At the PET-OMat-S (machine-learned potential) level, Li4GeO4 [P-1, triclinic] ((001)-plane biaxial strain: +1%) shows an atomic volume of 10 Å^3/atom. In experiments on unstrained Li4GeO4 (Cmcm), the volume is 9.60 Å³/atom (diffraction).
At the PBEsol level, TiMo2Si6 [C222] shows an atomic volume of 13 Å^3/atom.
At the PBEsol level, L10 NiZn (-3% uniaxial strain parallel to [100]) shows an atomic volume of 11 Å^3/atom. Experimentally, unstrained NiZn (P4/mmm) has a volume of 12.19 Å³/atom (diffraction).
At the WC level, cubic perovskite BaMoO3 [Pm-3m] shows an atomic volume of 13 Å^3/atom.
According to r2SCAN, K2PbCuCl6 [Fm-3m, cubic] (under 0.5 GPa pressure) has an atomic volume of 27 Å^3/atom.
At the WC level, AlSn [P63/mmc, hexagonal] shows an atomic volume of 24 Å^3/atom.
At the PET-OMat-S (machine-learned potential) level, Cd4SnSe5 [I4/mmm] shows an atomic volume of 25 Å^3/atom.
At the PBE level, PtNi3GeSi3 [Pm, monoclinic] shows an atomic volume of 13 Å^3/atom.